Simulation summary

## Fe3Sn2 in R-3m, +3% uniaxial strain along [0001]
PBEsol results
net magnetization: 1.20 μB/atom
observed: Fe3Sn2 (R-3m): net moment 1.26 μB/atom (roughly, at 5 K, by magnetometry, on a single crystal)

## SnGe4Se5 in C2/m, +0.5% uniaxial strain along [100]
rVV10 results
calculated E_gap: 0.00 eV